Formula, Symmetry, System, Method, Remark, Result, experimental value
Ga₅Al₅C₆N₂, P3m1, -, PET-OMat-S (machine-learned potential), -, shear modulus (Hill average) 97.50 GPa; Young's modulus (Hill average) 238.9 GPa; elastic constant C11 299.2 GPa; elastic constant C12 102.3 GPa; elastic constant C13 62.27 GPa; elastic constant C33 261.4 GPa, -
Ag₂CuSn, Pmm2, +1% biaxial strain in the (010) plane, PBE+D3, -, volume 17.6 Å³ per atom, -
InS, P6₃/mmc, -, LAK, -, computed band gap 0.00 eV, "InS (orthorhombic, Pnnm): band gap = 2.11 eV (single crystal, 10 K, optical absorption)"
Cu4S3Se, P3m1, -, PBEsol+D3(BJ), -, density of states within about 0.2 eV of the Fermi level 0.834 states/eV per atom, -
NbP, I4₁md, +0.8% uniaxial strain along [110], DFT (r2SCAN), -, "energy relative to the unstrained cell 1.166 meV/atom; uniaxial stress, positive in tension 3.056 GPa", -
Ag₂Mg₂CO, R3m, -0.8% biaxial strain in the (0001) plane, DFT-PBEsol, -, lattice constant a 3.186 Å; lattice constant c 30.14 Å; density 5.497 g/cm³; mean distance to the nearest neighbour 2.215 Å; shortest distance from Mg to its first shell of neighbours 1.902 Å; longest distance from Mg to its first shell of neighbours 2.252 Å, -
CdZnSeTe, R3m, -2.4% biaxial strain in the (10-10) plane, Stillinger-Weber (force field), -, "energy relative to the unstrained cell 10.07 meV/atom; mean in-plane stress, positive in tension -2.478 GPa", -
frohbergite (FeTe₂), -, -, SevenNet-0 (machine-learned potential), -, energy of formation -0.22 eV per atom, formation enthalpy = -17.2 kcal/mol (298 K)
LiNbO3-type ZnGeO₃, R3c, +2% biaxial strain in the (10-10) plane, DFT-PBE, -, lattice constant c 13.54 Å; density 6.056 g/cm³; mean distance to the nearest neighbour 1.929 Å; shortest distance from O to its first shell of neighbours 1.902 Å; strain normal to the (10-10) plane -1.331 %, -
WPt₂O₆, -, 2D slab, DFT-PBE, -, work function 7.19 eV, -
TaNbC₂, R-3m, +0.75% uniaxial strain along [0001], MACE-MPA-0 (machine-learned potential), -, volume 11.4 Å³ per atom, -
Sc₃AlN₄, R-3m, -, DFT-PBEsol, -, bulk modulus 222 GPa, -
Ta₃VW₂N₆, Pmm2, -1.5% biaxial strain in the (001) plane, DFT (r2SCAN), doubtful, energy relative to the unstrained cell 12.61 meV/atom, -
PtCo₃GeS₂, R-3m, -, DFT-PBEsol, -, energy of formation -0.13 eV per atom, -
Ga₆TeSe₂S₃, -, "2D slab, -0.8% uniaxial strain along a shortest lattice vector", DFT-PBEsol, -, computed smallest direct gap 1.832 eV, -
hexagonal close-packed V, -, -, DFT-PBE, -, density of states within about 0.2 eV of the Fermi level 1.806 states/eV per atom; mean Fermi velocity 3.099 10⁵ m/s, -
In₄SrP₂, R-3m, on the lattice of Li4SrP2, DFT (LDA), -, computed band gap 0.00 eV, -
VMoN₂, P4/mmm, on the lattice of HfMoN2, AM05, -, density of states within about 0.2 eV of the Fermi level 0.997 states/eV per atom; mean Fermi velocity 3.190 10⁵ m/s; spin polarisation near the Fermi level 25.33 %; largest spin moment on one atom 1.048 μB, -
NaCrO₂, C2/m, -, rSCAN, -, hole mass (harmonic mean over directions) 2.454 m_e; largest spin moment on one atom 2.811 μB, -
Si₈CGe₇, C2, +1.5% biaxial strain in the (001) plane, DFT (r2SCAN), -, hole mass (harmonic mean over directions) 0.191 m_e, -
CoPd, P-6m2, -, PW91, -, density of states within about 0.2 eV of the Fermi level 1.059 states/eV per atom; mean Fermi velocity 3.263 10⁵ m/s; spin polarisation near the Fermi level -74.48 %; largest spin moment on one atom 1.962 μB, "CoPd (alloy, Fm-3m): ordered moment = 2 μB (for Co, neutron diffuse scattering)"
CsCl-type RuSi, Pm-3m, +1% biaxial strain in the (001) plane, DFT-PBEsol, -, "density of states within about 0.2 eV of the Fermi level 0.121 states/eV per atom; energy relative to the unstrained cell 4.109 meV/atom; mean in-plane stress, positive in tension 5.668 GPa", -
Fe₃Co₄Ni₂Sn₃, P-3m1, -, PET-OMat-S (machine-learned potential), -, shear modulus (Hill average) 23.70 GPa; Young's modulus (Hill average) 67.51 GPa; elastic constant C11 219.4 GPa; elastic constant C12 124.3 GPa; elastic constant C13 105.4 GPa; elastic constant C33 225.5 GPa, -
InBPAs, Pm, -, DFT-PBEsol, -, energy of formation 0.14 eV per atom, -
beta′-TiNi₂Al, -, -, DFT (r2SCAN), -, density of states within about 0.2 eV of the Fermi level 0.815 states/eV per atom; mean Fermi velocity 3.240 10⁵ m/s, -
Hf₂SSe₃, P-3m1, P-3m1 order with 12% unlike pairs, PBE+D3(BJ), -, computed smallest direct gap 1.175 eV, "Hf2SSe3 (alloy, P-3m1): band gap = 1.35 eV (300 K, optical absorption edge)"
KCuAgI₃, Pmm2, -, PW91, -, mean electron mass 0.21 electron masses, -
Sn₃GeSe₈, P2/m, -, DFT (LDA), -, energy of formation -0.26 eV per atom, -
NiAgCu₂, Pmm2, -, PET-OMat-S (machine-learned potential), -, bulk modulus 136 GPa, -
Ti₄NiP, P4/mcc, +1.5% biaxial strain in the (100) plane, DFT-PBEsol, -, volume 14.5 Å³ per atom, -
Pt3SSe2Te3, -, sheet, MACE-MPA-0 (machine-learned potential), doubtful: it includes the strain energy of another functional's geometry, energy of formation -0.35 eV per atom, -
NiZnTe₂, R3m, -, DFT-PBE, -, density of states within about 0.2 eV of the Fermi level 0.772 states/eV per atom; mean Fermi velocity 4.556 10⁵ m/s, -